Within rVV10, GeCl₃F₃Si [C2/m, No. 12] (external pressure of 1 GPa) is found to have a theoretical electronic band gap of 4.25 eV.

AlIn₂Ga₂N₅ [Immm, No. 71] was studied in SevenNet-0 (machine-learned potential), where its E_form equals -0.07 eV atom⁻¹.

Within GW (G₀W₀@r2SCAN), uzonite (tetraarsenic pentasulfide) is found to have a theoretical electronic band gap of 3.22 eV.

Within DFT (r2SCAN), Co3AlS4 [I-42m] is found to have a theoretical electronic band gap of 0.00 eV.

PbCdSSe [Cm, No. 8] was studied in hybrid DFT (HSE06), where its theoretical electronic band gap equals 0.80 eV.

Zr₂TiS₆ [P3̄1c, No. 163] was studied in vdW-DF3-opt1 (remark: doubtful: it includes the strain energy of another functional's geometry), where its energy relative to the P3̄1m ordering with 67% unlike pairs equals -0.166 meV per atom.

Within DFT (PBEsol), Hf₂S (dihafnium sulfide) [P6₃/mmc, No. 194] (remark: doubtful) is found to have a density of states within about 0.2 eV of the Fermi energy of 0.456 states/eV per atom.

Within DFT (r2SCAN), TiRuCo₂Si₅ [P3m1, No. 156] is found to have a density of states within about 0.2 eV of the Fermi energy of 0.275 states/eV per atom.

Pd₅Mn₂Sb [I4/mmm, No. 139] was studied in DFT (PBEsol) (remark: not the ground state), where its average volume per atom equals 15.1 Å^3/atom.

Nb₂TaAl [P4/mmm, No. 123] was studied in RPA@r2SCAN, where its E_form equals -0.18 eV atom⁻¹.

Pb₄SSeTe₂ [C2, No. 5] was studied in PET-OMAD-S (machine-learned potential), where its E_form equals -0.43 eV atom⁻¹.

LaHfNO2 [Pmma] (at 2.5 GPa) was studied in DFT (r2SCAN), where its distance from nitrogen to the furthest atom in its first coordination sphere equals 2.043 Å and its volumetric strain equals -1.301 %.

Tl₃MnCl₅ [I4/mcm, No. 140] was studied in HISS, where its theoretical electronic band gap equals 4.37 eV.

Within hybrid DFT (HSE06), SrFe₂O₆ [P6₃/mcm, No. 193] (remark: not the ground state) is found to have a maximum local spin moment of 2.769 μ_B.

Within DFT (r2SCAN), MgHgSe₂ [C2/m, No. 12] is found to have a mean bond length between the Hg site and its 6 nearest neighbours of 2.863 Å.

Within RPA@r2SCAN, VGaSe₂ [R3̄m, No. 166] is found to have an E_form of -0.49 eV atom⁻¹.

C₇H₈N₄Se [P2₁, No. 4] was studied in r2SCAN+D3(BJ) (remark: doubtful: two programs disagree under rVV10), where its cell length a equals 4.330 Å.

Heusler Ni₂CuSn ((111)-plane biaxial strain: -2%) was studied in SG4, where its average volume per atom equals 12.5 Å^3/atom. Measurements on unstrained Ni2CuSn (Fm-3m) find a volume of 13.05 Å³/atom (diffraction).

Within HSE06+D3, C₃H₃IN₂O₃ [P2₁/m, No. 11] is found to have a theoretical minimum vertical band gap of 3.967 eV.

MoNbSeTe3 [P3m1] (on the lattice of MoVSeTe3) was studied in SOGGA, where its net spin moment equals 0.00 μB/atom.

Within MACE-MPA-0 (machine-learned potential), Ti2Ni7 [C2/m] is found to have an E_form of -0.33 eV atom⁻¹.

Within DFT (r2SCAN), BaSiV₂O₈ [P3̄m1, No. 164] is found to have an elastic stiffness constant C33 of 100.4 GPa, an elastic stiffness constant C44 of 44.72 GPa, a νH of 0.265, an isotropic aggregate VP of 6.330 km s⁻¹, a vt (polycrystal) of 3.580 km s⁻¹ and a Debye temperature (elastic) of 488.4 K.

Within WC, CrAl [Fd3̄m, No. 227] is found to have a maximum local spin moment of 1.277 μ_B.

Within DFT (r2SCAN), OsCoSn₄ [I422, No. 97] is found to have an average volume per atom of 19.0 Å^3/atom.